Compound & Space group & System & measured & Theory & Remark & Result \\
\hline
AgScSe2 & I-42d & on the lattice of AgInSe2 & - & PET-MAD-S 1.6 (machine-learned potential) & without LO-TO splitting & ω$_{max}$(Γ) 263 cm⁻¹ \\
AgCu$_2$Pd$_3$ & No. 164 & - & - & HISS & - & density of states N(E) averaged over approximately E$_F$ ± 0.4 eV 0.223 states/eV per atom; highest Γ-point phonon frequency of the simulation cell 222.1 cm⁻¹; excess enthalpy over a mechanical mixture of Pm$\bar{3}$m PdCu and Pm$\bar{3}$m PdAg 33.93 meV/atom \\
red copper oxide (Cu$_2$O) & No. 224 & +1.5% biaxial strain parallel to (111) & unstrained Cu2O (Pn-3m): a = 4.27 Å, density 6 g/cm³ (293 to 298 K) & DFT (r2SCAN) & - & lattice parameter a 4.262 Å; crystal density 6.144 g/cm³; average nearest-neighbor distance 1.845 Å; minimum first-shell coordination distance d$_{min}$ of Cu 1.842 Å; longest Cu bond length in the first coordination shell 1.848 Å; strain perpendicular to the (111) plane -2.700 % \\
AlGa$_2$InSb$_3$As & No. 38 & - & - & hybrid DFT (HSE06) & - & atomic volume 28.9 A^3/atom \\
hcp indium metal & No. 194 & - & In (I4/mmm): volume 25.49 Å³/atom (diffraction) & SCAN & - & atomic volume 26.0 A^3/atom \\
InAlY$_2$O$_6$ & No. 8 & - & - & MACE-MPA-0 (machine-learned potential) & - & highest Γ-point phonon frequency of the simulation cell 683.7 cm⁻¹; excess enthalpy over a mechanical mixture of P63cm YInO$_3$ and P63cm YAlO$_3$ -1.048 meV/atom \\
Au$_4$Ta & No. 87 & - & - & HISS & - & calculated E$_g$ 0.00 eV \\
NiInLa$_2$B$_2$N$_2$ & No. 115 & - & - & SevenNet-0 (machine-learned potential) & - & B$_0$ 144 GPa \\
Co3ZnC & Pm-3m & - & - & DFT (LDA) & - & density of states N(E) averaged over approximately E$_F$ ± 0.2 eV 0.933 states/eV per atom; spin polarisation near the Fermi level -35.61 %; largest single-site spin moment (m$_{max}$) 0.307 Bohr magnetons \\
CrAuO$_2$ & No. 166 & - & - & DFT-PBEsol & not the ground state & lowest zone-centre optic mode frequency (negative when imaginary) 112.7 cm⁻¹ \\
Mg2TiCd & P4/mmm & - & - & DFT-PBEsol & not the ground state & elastic stiffness coefficient c$_{12}$ 56.58 GPa; elastic stiffness coefficient c$_{13}$ 56.71 GPa; elastic stiffness coefficient c$_{33}$ 83.75 GPa; elastic stiffness coefficient c$_{44}$ 55.96 GPa; largest single-site spin moment (m$_{max}$) 0.540 Bohr magnetons; unscreened plasma energy averaged over polarisation directions 3.987 eV \\
InAg$_5$Sr & No. 119 & - & - & DFT-PBEsol & - & lowest zone-centre optic mode frequency (negative when imaginary) 63.74 cm⁻¹; e-ph resistivity at 300 K (I ∥ ab) 13.59 μΩ cm; c-axis resistivity due to electron-phonon scattering at 300 K 15.63 μΩ cm; e-ph coupling constant 0.301; conduction-electron mean free path at 300 K 12.46 nm \\
Al$_7$Ag & No. 123 & - & - & AM05 & - & atomic volume 16.2 A^3/atom \\
lead orthogermanate (Pb$_2$GeO$_4$) & No. 1 & - & - & DFT (LDA) & - & harmonic average of the effective mass of holes over crystal directions 1.262 m_0 \\
Al$_2$CaB$_2$O$_7$ & No. 155 & - & - & DFT-PBEsol & without LO-TO splitting & ω$_{max}$(Γ) 1270 cm⁻¹ \\
Sn$_2$Ge$_5$Si & No. 156 & uniaxial strain ε = +1.5% along [0001] & - & PET-OMat-S (machine-learned potential) & - & energy relative to the unstrained structure 1.926 meV/atom; uniaxial stress (tension positive) 1.549 GPa \\